## Y2Mg2Zn intermetallic [I4/mmm, no. 139]
r²SCAN results
volume: 24.7 Å³ per atom

## magnesium palladium arsenide MgPdAs [F-43m, no. 216]
GGA-PBEsol results
volume: 18.2 Å³ per atom

## MgMo2CH4 [R-3m, no. 166]
r²SCAN results
volume: 8.4 Å³ per atom

## Li9Y intermetallic [P4/mmm, no. 123]
r²SCAN results
volume: 22.0 Å³ per atom

## InSiHSe4 [P21, no. 4]
r²SCAN+rVV10 results
volume: 24.4 Å³ per atom

## silver indium telluride AgInTe [Pnma, no. 62]
r²SCAN results
volume: 27.8 Å³ per atom

## CaGeO3 [R-3c, no. 167]
HSE results
volume: 10.3 Å³ per atom
experiment: CaGeO3 (Pnma): volume = 10.32 Å³/atom (diffraction)

## Rb3Ba3SbAs2 [P-62m, no. 189]
r²SCAN+rVV10 results
volume: 39.9 Å³ per atom

## AgNO3·H2O [C2, no. 5]
r²SCAN+D4 results
volume: 11.0 Å³ per atom

## LiBa2CuAs2 [P-6m2]
r²SCAN results
volume: 26.0 Å³ per atom

## MgNiZn2 [Fm-3m]
GGA-PBEsol results
volume: 13.5 Å³ per atom

## samarium gold tin sulfide Sm3AuSnS7 [P63, no. 173]
r²SCAN results
volume: 22.5 Å³ per atom